First-principles data

| compound | symmetry | case | functional | remark | computed minimum direct band gap [eV] | experiment |
|---|---|---|---|---|---|---|
| zinc-blende GaSb | F-43m | - | DFT (r2SCAN) | doubtful: the gap is so narrow that the bands may be crossed or inverted | 0.126 | band gap = 0.67 eV (298 K) |
| cubic double perovskite Ba2BiO6Ta | - | -0.5% isotropic strain within the (110) plane | DFT (PBEsol) | - | 2.475 | Ba2BiO6Ta (R-3): band gap = 3.2 eV (film, 40 nm, optical absorption) |